DFT results

Compound & Symmetry & System & Theory & Result & observed \\
\hline
zinc selenide ZnSe & - & - & PBEsol+D3(BJ) & volume 21.8 Å³ per atom & volume 22.55 Å³/atom (diffraction) \\
WMoSTe$_3$ & P3m1, #156 & (0001) plane strained biaxially by -1.2% & r²SCAN & mean electron mass 0.87 electron masses & - \\